Simulation summary

| Crystal | Symmetry | System | Theory | Remark | Result |
|---|---|---|---|---|---|
| CuSm2CsSe4 | Cmcm | (130) surface plane | r²SCAN+rVV10 | 4f levels left out | valence band maximum below the vacuum level 4.4 eV |
| Mn2Cd5O8 | Immm | - | r²SCAN+U | - | density 6.84 g/cc; formation energy with respect to competing phases 57 meV/atom |
| Au2Ta | I4/mmm | - | r²SCAN | - | bulk resistivity at room temperature 10 μΩ cm |
| Ta8CuLi3O22 | R3 | - | r²SCANh | - | calculated smallest direct gap 2.50 eV; bandgap calculated with spin–orbit coupling (SOC) 2.36 eV; density 7.71 g/cc; formation energy with respect to competing phases 49 meV/atom |
| In8Ir2La9 | Cmmm | - | r²SCAN | - | net magnetic moment μ 0.0 μB per atom |
| Zn19SnC20N40 | P1 | (1-10) surface plane | r²SCAN | - | E_surf 0.4 J/m2 |
| inverse trirutile Cr2WO6 | P42/mnm | face: (1 0 0) | r²SCAN+U | - | η_OER 0.81 V; reaction Gibbs energy ΔG of the OH-to-O step 1.27 eV; OH adsorption free energy 0.29 eV |
| SnIn4Hf2 | P4/mbm | - | PBEsol | - | atomic volume 23 Å³/atom |
| Tl2HgCdInTa3O14 | C2/c | - | G0W0@r²SCAN | - | calculated G0W0 band gap 2.50 eV |
| InPt3Pd4 | C2/m | - | r²SCAN | - | density 15.03 g/cc; formation energy with respect to competing phases 30 meV/atom; cohesive energy 4.72 eV/atom; D(E_F) 1.10 per eV per atom |
| In3LuO6 | Ia-3 | - | HSE06 | - | formation energy -2.1 eV/atom |
| CsMgTeBr | P-42m | - | a hybrid's calculation of manganese's light (HSE06 ΔSCF on r²SCAN+U's structure, scaled to measurement) | - | Mn²⁺ emission energy 2.25 eV |
| Zn3TaN4 | Pmn21 | - | r²SCAN | - | density 7.27 g/cc; formation energy with respect to competing phases 141 meV/atom; cohesive energy 4.32 eV/atom; D(E_F) 0.43 per eV per atom |
| Al7CdZr2Ba2 | P-3m1 | - | r²SCAN | - | formation energy -0.3 eV/atom |
| SiTe2 | I-43m | - | r²SCAN | - | formation energy -0.1 eV/atom |
| WMg3N4 | I-43m | - | HSE06 | - | calculated E_gap 2.4 eV |
| ordered Cd0.75Zn0.25O | Pmn21 | - | r²SCAN | - | shear modulus 21 GPa; tensile modulus 59 GPa |
| ReMoB | Fmmm | - | r²SCAN | - | calculated E_gap 0.0 eV |
| Al7Ni4Se2 | R-3m | - | r²SCAN | - | net magnetic moment μ 0.0 μB per atom |
| Sr23SiO24 | Pm | - | G0W0 with spin-orbit coupling | - | calculated E_gap 2.9 eV |
| LiCaCuSi | Pmmn | (021) surface | r²SCAN | - | E_vac − E_F 3.2 eV |
| TaCu3Te4 | P-43m | - | r²SCAN+rVV10 | - | net magnetic moment μ 0.0 μB per atom |
| SrBaC3 | P21/m | - | HSE06 | - | calculated smallest direct gap 1.12 eV; bandgap calculated with spin–orbit coupling (SOC) 1.00 eV |
| MnPd4 | I4/m | - | r²SCAN | - | shear modulus 53 GPa; tensile modulus 144 GPa |
| Na3ON3 | P4/mbm | - | G0W0@r²SCAN, before the exciton | - | one-shot GW bandgap before subtracting the exciton binding energy 4.26 eV |
| GaNi2La2 | Immm | (100) surface plane, NM calculation | r²SCAN | - | E_surf 0.9 J/m2 |
| wurtzite GaSb | P63mc | - | r²SCAN+rVV10 | - | net magnetic moment μ 0.0 μB per atom |
| chalcopyrite CdGeAs2 | - | - | r²SCAN | - | net magnetic moment μ 0.0 μB per atom |
| Bi3LaO9 | P-31m | - | HSE06 | - | calculated smallest direct gap 1.89 eV; bandgap calculated with spin–orbit coupling (SOC) 1.87 eV |
| ZnNa2SiSe3S | Pc | - | HSE06 | - | calculated smallest direct gap 3.47 eV |
| Sn3Ti2HfB2O9N2 | P3 | - | r²SCAN | - | shear modulus 24 GPa; tensile modulus 60 GPa |
| AlLiC | R-3m | - | r²SCAN | - | shear modulus 108 GPa; tensile modulus 245 GPa |